First-principles data

SevenNet-0 (machine-learned potential) predicts that tetragonal PbZrO3 (PZO) [#99] has an average volume per atom of 15 Å³/atom. When PbZrO3 (Pbam) is measured, the volume is 14.25 Å³/atom (300 K, diffraction).
DFT-LDA predicts that BaCuF4 [Cmc21] (-3% uniaxial strain along [001]) (remark: doubtful: this method may have relaxed the cell to another structure than the given one) has an average volume per atom of 13 Å³/atom. As measured, unstrained BaCuF4 (Cmc21) has a volume of 14.46 Å³/atom (diffraction).
GGA-PBEsol gives monoclinic Pt2Ni2GeSi3 [#6] (biaxially strained by -0.8% in the (001) plane) an average volume per atom of 14 Å³/atom.
PET-OMat-S (machine-learned potential) gives CoNi4Si10 [Immm] (-3% biaxial strain in the (100) plane) an average volume per atom of 13 Å³/atom.
PET-OMat-S (machine-learned potential) gives TiNbTa2Si8 [C222] an average volume per atom of 15 Å³/atom.
optB88-vdW predicts that bcc silver has an average volume per atom of 18 Å³/atom. In the lab, Ag (Fm-3m) shows a volume of 17.06 Å³/atom (diffraction).
GGA-PBEsol gives orthorhombic ZrTiGe2 [#59] (pressure: 9 GPa) an average volume per atom of 16 Å³/atom.
DFT-LDA predicts that beta-germanium tetrabromide (biaxially strained by +4.5% in the (001) plane) has an average volume per atom of 32 Å³/atom. In experiments on unstrained GeBr4 (P21/c), the volume is 34.68 Å³/atom (93 K, diffraction).
PET-MAD-S 1.6 (machine-learned potential) gives rhombohedral Li2SbNbO6 [#146] an average volume per atom of 10 Å³/atom.
GGA-PBEsol predicts that orthorhombic In3GaAs4 [#25] has an average volume per atom of 27 Å³/atom.
PET-MAD-S 1.6 (machine-learned potential) predicts that WC-type molybdenum mononitride has an average volume per atom of 10 Å³/atom. As measured, MoN (P63mc) has a volume of 10.01 Å³/atom (diffraction).
PET-OMat-S (machine-learned potential) gives rhombohedral Ta3NbCo8 [#160] (biaxially strained by +3% in the (0001) plane) an average volume per atom of 13 Å³/atom.
GGA-PBEsol predicts that zinc-blende mercury selenide [#216] has an average volume per atom of 29 Å³/atom. As measured, it has a volume of 28.15 Å³/atom (diffraction).
PBE+D3(BJ) predicts that Na5PH2 [P4/mmm] has an average volume per atom of 21 Å³/atom.
GGA-PBE gives CoCuInSb [Pmn21] an average volume per atom of 18 Å³/atom.
PET-OMAD-S+D3(BJ) (machine-learned potential) gives trigonal Mo4S4Se3Te [#156] an average volume per atom of 18 Å³/atom.